Simulation summary

hexagonal BaAlBO₃F₂ (P6₃/m, No. 176), neutral Al on the Ba site, 48-atom cell by HSE06 hybrid DFT → calculated widest gap near the Fermi level 3.241 eV, calculated gap between filled and empty levels 2.787 eV, net spin moment of the cell 1 μB, largest spin moment on one atom 0.160 μB [experimental value: undoped BaAlBO3F2 (P-62c): optical gap 7.52 eV (UV absorption edge)]
rock-salt SrO (Fm-3m), Ti substituting for Sr, 1 in 16 by HSE06 hybrid DFT → calculated widest gap near the Fermi level 3.641 eV, calculated gap between filled and empty levels 0.000 eV, net spin moment of the cell 2 μB, largest spin moment on one atom 1.389 μB [experimental value: undoped SrO (Fm-3m): band gap 5.7 eV]
SiN2 (Pa-3), Sn substituting for Si, 1 in 16 by optB86b-vdW → calculated widest gap near the Fermi level 4.886 eV, calculated gap between filled and empty levels 4.886 eV
hexagonal magnesium boron nitride, Se on the Mg site (3-fold site), 1 in 24 by GW (G0W0@PBEsol) → calculated widest gap near the Fermi level 1.358 eV, calculated gap between filled and empty levels 1.358 eV